DFT results

compound & space group & system & theory & result & experimental value \\
\hline
mullite-type Bi$_2$Fe$_4$O$_9$ & - & - & r2SCAN+U & largest atomic moment 3.95 μB; magnetisation 0.00 T; lead of parallel spins over the best other order -191 meV per magnetic atom & ordered moment = 3.73 μB (single crystal, for Fe, 15 K, single-crystal neutron diffraction) \\
Nd2Te5 & Cmcm & - & r2SCAN+rVV10 & density 7.08 g/cm³; energy above competing phases 1 meV/atom; states at Fermi level 0.16 per eV per atom & - \\
La3NiBi & Pnma & (100) surface & r²SCAN & surface energy 0.82 J/m² & - \\
LiSbO$_3$ & R3c, rhombohedral & - & r2SCAN+rVV10 & formation energy -1.89 eV per atom & - \\
CrRhO3 & R-3 & (10-14) surface & r2SCAN+U & surface energy 1.90 J/m² & - \\
Zr8N9 & P63/mmc & - & r²SCAN & bulk modulus 233 GPa & - \\
Hf$_8$ON$_2$ & C2/m, monoclinic & - & r2SCAN+rVV10 & magnetic moment 0.00 μB per atom & - \\
Mg$_6$SnO$_8$ & P4$_3$32, cubic & - & a learned potential, on a structure that the potential relaxed and DFT didn't & volume by a learned potential, on a structure that it relaxed and DFT didn't 10.08 Å³ per atom; formation energy by a learned potential, on a structure that it relaxed and DFT didn't -2.847 eV per atom; energy above rivals by a learned potential, on a structure that it relaxed and DFT didn't 55 meV per atom & - \\
Ba$_8$Ca$_3$HgSe$_4$O$_{24}$ & Pm$\bar{3}$m, cubic & - & r²SCAN & formation energy -2.20 eV per atom & - \\
Nd$_2$SiO$_5$ & C2/c, monoclinic & - & r²SCAN & volume 14.6 Å³ per atom & - \\
Mn$_{15}$Si$_{17}$O$_{48}$ & P1, triclinic & - & r2SCAN+U & bulk modulus 90 GPa & - \\
TcIn$_{15}$Al$_{16}$Sb$_{31}$Se & Cm, monoclinic & - & r2SCAN+rVV10 & largest atomic moment 3.11 μB; magnetisation 0.00 T; lead of parallel spins over the best other order -8 meV per magnetic atom & - \\
CuTe & P3m1, trigonal & - & r2SCAN+D4 & shear modulus 10 GPa; Young's modulus 29 GPa & - \\
SbP$_2$N$_4$ & R3m, rhombohedral & - & r2SCAN+rVV10 & magnetic moment 0.00 μB per atom & - \\
Cd2Ta2O7 & Fd-3m & - & r²SCAN & computed band gap 2.65 eV & band gap = 3.35 eV \\
InTi$_8$Sn$_7$F$_{48}$ & P4/mmm, tetragonal & - & r²SCAN & density 3.02 g/cm³; energy above competing phases 51 meV/atom; cohesive energy 4.80 eV/atom & - \\
In$_2$Ti$_8$N$_9$ & R$\bar{3}$m, rhombohedral & - & r²SCAN & bulk modulus 185 GPa & - \\
NaAg$_2$Y$_3$F$_{12}$ & P3, trigonal & - & r²SCAN & computed band gap 3.69 eV & - \\
Zr$_6$Pd$_{16}$Al$_7$ & Fm$\bar{3}$m, cubic & - & r²SCAN & volume 16.1 Å³ per atom & - \\
monoclinic Sr$_2$SiO$_4$ & - & - & HSE & formation energy -3.12 eV per atom & formation enthalpy = -2329 kJ/mol, or -3.448 eV/atom (monoclinic) \\
Ga2Al2GeSb2Te & C2 & - & r2SCAN+rVV10 & magnetic moment 0.00 μB per atom & - \\
CaHf$_2$N$_2$ & R$\bar{3}$m, rhombohedral & - & r²SCAN & volume 15.3 Å³ per atom & - \\
Ba$_3$ScRuAsO$_4$ & P4/nmm, tetragonal & - & r2SCAN+rVV10 & bulk modulus 93 GPa & - \\
Mo$_6$ZnP & Pm$\bar{3}$, cubic & (110) surface plane & r²SCAN & surface energy 2.57 J/m² & - \\
Cs$_{12}$LiAg$_5$BiTa$_5$Te$_{20}$Se$_4$ & F222, orthorhombic & - & r2SCAN+rVV10 & magnetic moment 0.00 μB per atom & - \\
Ba$_3$Sc$_2$Cu$_6$In$_2$O$_5$ & Pmm2, orthorhombic & - & GGA-PBEsol & volume 16.9 Å³ per atom & - \\
InCrNbO$_7$ & P3, trigonal & - & r2SCAN+rVV10 & shear modulus 34 GPa; Young's modulus 85 GPa & - \\
Rb$_2$ZnI$_4$ & P2$_1$/m, monoclinic & - & r²SCAN & hole self-trapping energy 0.52 eV; depth of the self-trapped hole's level 1.88 eV & - \\
Zn$_2$Be$_2$TeSe$_3$ & Pc, monoclinic & - & HSE & computed band gap 3.20 eV & - \\
Li12Al13O26 & P-1 & - & r²SCAN & bulk modulus 148 GPa & - \\
Cd$_4$Zn$_{12}$S$_{15}$ & I$\bar{4}$3m, cubic & - & r2SCAN+rVV10 & volume 20.2 Å³ per atom & - \\
Co$_4$Ge & R$\bar{3}$m, rhombohedral & - & r²SCAN & formation energy -0.01 eV per atom & - \\